Simulation summary

monoclinic NbS<sub>2</sub>Cl<sub>2</sub> (space group C2/m, monoclinic), -0.8% [100] uniaxial strain; GLLB-SC; calculated smallest direct gap 2.446 eV
tetragonal ordered Cd<sub>0.5</sub>Hg<sub>0.5</sub>S (space group P-4m2, tetragonal); PBE+D3(BJ); volume 26 Å³ per atom
La2YTaO7 (space group Cmmm); PBE; hole mass (harmonic mean over directions) 1.912 m_e
monoclinic Au<sub>2</sub>Ni<sub>3</sub>Sn<sub>2</sub> (space group Cm, monoclinic); PET-OMat-S (machine-learned potential); formation energy -0.1 eV per atom
K4CuCrS4 (space group I222), +1% biaxial strain in the (001) plane; PBEsol; net magnetic moment 0.3 μB per atom
orthorhombic PbCd<sub>2</sub>S<sub>3</sub> (space group Cmmm, orthorhombic); PBEsol; volume 24 Å³ per atom
rhombohedral In<sub>5</sub>Ga<sub>2</sub>P<sub>4</sub>As<sub>3</sub> (space group R3m, rhombohedral), biaxially strained by +2% in the (11-20) plane; PBE; lattice constant c 73.64 Å; density 4.684 g/cm³; mean distance to the nearest neighbour 2.568 Å; shortest distance from Ga to its first shell of neighbours 2.518 Å; longest distance from Ga to its first shell of neighbours 2.573 Å; strain normal to the (11-20) plane -1.221 %
trigonal B<sub>3</sub>AlN<sub>2</sub>P<sub>2</sub> (space group P3m1, trigonal); PBE; volume 10 Å³ per atom
rhombohedral SnTiN<sub>2</sub> (space group R-3m, rhombohedral); LDA; density of states within about 0.2 eV of the Fermi level 0.165 states/eV per atom; mean Fermi velocity 2.726 10⁵ m/s
rhombohedral FePO<sub>3</sub> (space group R3m, rhombohedral); PBEsol; formation energy -1.4 eV per atom
monoclinic CdAl<sub>2</sub>Se<sub>2</sub>Te<sub>2</sub> (space group C2, monoclinic); PBEsol; lowest optical phonon at the zone centre (negative if imaginary) 51.72 cm⁻¹
cubic LiMg<sub>2</sub>Pt (space group Fm-3m, cubic); PET-OMAD-S (machine-learned potential); bulk modulus 72 GPa
tetragonal LuNi<sub>2</sub>Si<sub>2</sub> (space group I4/mmm, tetragonal), (001) biaxial strain, ε<sub>∥</sub> = -3%, ε<sub>⊥</sub> = 0; PET-MAD-S 1.6 (machine-learned potential); lowest optical phonon at the zone centre (negative if imaginary) 144.8 cm⁻¹
S1 Sb2 Se1 Te1 (space group R3m, No. 160), +1.5% (0001) biaxial strain, out-of-plane dimension fixed; MACE-MPA-0+D3(BJ) (machine-learned potential); energy relative to the unstrained cell 3.787 meV/atom; mean in-plane stress, positive in tension 1.461 GPa
hexagonal Co<sub>4</sub>GePb (space group P-6m2, hexagonal); LDA; calculated band gap 0.0 eV
Ag2CuSn (space group P21/m), -2.4% biaxial strain in the (001) plane; PBE; longest distance from Sn to its first shell of neighbours 3.485 Å; strain normal to the (001) plane 4.278 %
SnHgSe2 (space group R-3m); PBE; density of states within about 0.2 eV of the Fermi level 0.418 states/eV per atom; mean Fermi velocity 6.531 10⁵ m/s
RbAuSe (space group Cmcm), +1.6% biaxial strain in the (100) plane; PW91; hole mass (harmonic mean over directions) 0.917 m_e; energy relative to the unstrained cell 1.796 meV/atom; mean in-plane stress, positive in tension 0.506 GPa
hexagonal MoB<sub>2</sub> (space group P6<sub>3</sub>/mmc, hexagonal), biaxially strained by +3% in the (11-20) plane; PET-OMat-S (machine-learned potential); volume 10 Å³ per atom [experimental value: unstrained MoB2 (P6/mmm): volume = 8.14 Å³/atom (diffraction)]
rhombohedral ordered Mg<sub>0.5</sub>Zn<sub>0.5</sub>Se (space group R3m, rhombohedral); HSE06@PBE; calculated band gap 2.6 eV
orthorhombic SrCaV<sub>2</sub>O<sub>6</sub> (space group Cmcm, orthorhombic); PBE+U; volume 12 Å³ per atom
HfSeO, sheet, +1% biaxial strain in its plane; r2SCAN (remark: doubtful); ionization potential 3.9 eV
orthorhombic SnO (space group Cmc2<sub>1</sub>, orthorhombic), pressure: 1 GPa; PBE+D3(BJ); calculated band gap 1.1 eV [experimental value: SnO (P4/nmm) at ambient pressure: band gap = 0.7 eV]
rhombohedral MoAsBr (space group R3m, rhombohedral); r²SCAN+rVV10; bulk modulus 51 GPa